1. MnB4 (manganese tetraboride) [P2_1/c]: SCAN a-axis length 5.425 Å, lattice parameter b 5.315 Å, lattice constant c 5.449 Å, β angle 114.90 °; vs expt.: a = 5.896, b = 5.367, c = 5.503 Å (monoclinic, P2_1/c setting, powder XRD, on the paper's own axes)
2. NaSc(SeO3)2 [Pnma]: BEEF-vdW calculated band gap Eg 4.0 eV; vs expt.: optical gap = 5.5 eV (298 K, UV-vis diffuse reflectance)
3. KGaSnSe4 [I222]: r2SCAN+D4 formation energy -0.8 eV per atom
4. antifluorite disodium sulfide: PBE0 calculated band gap Eg 4.2 eV
5. rock-salt lanthanum mononitride [Fm-3m]: DFT-LDA vL 5.67 km/s, speed of sound (shear) 3.14 km/s, Debye temperature 399 K; vs expt.: Debye temperature = 300 K (calorimetric)
6. BiTeI (bismuth telluride iodide) [P3m1], cell and ions relaxed in r2SCAN+rVV10: HSE calculated smallest direct gap 1.73 eV; vs expt.: BiTeI (P-3m1): band gap = 0.38 eV
7. Ca(OH)2 (hydrated lime) [P-3m1]: HSE calculated smallest direct gap 5.88 eV
8. ceria (cerium(IV) oxide) [Fm-3m]: HSEsol ωTO(Γ) 282 cm-1; vs expt.: zone-centre TO phonon = 274 cm⁻¹ (fluorite)
9. tetragonal zircon bismuth orthovanadate [I4_1/amd]: r2SCAN0 mean atomic volume 14 Å³/atom; vs expt.: volume = 14.63 Å³/atom (diffraction)
10. chalcopyrite copper indium selenide [I-42d]: revPBE elastic tensor component C33 65.6 GPa, elastic tensor component C44 29.5 GPa, elastic tensor component C66 29.4 GPa
11. monoclinic gallium(II) telluride [C2/m]: GGA-PBEsol static εr 13; vs expt.: static permittivity = 9.66 (monoclinic, in the basal plane)
12. KH3Se2O6 [Pbcn]: revTPSS mean atomic volume 15 Å³/atom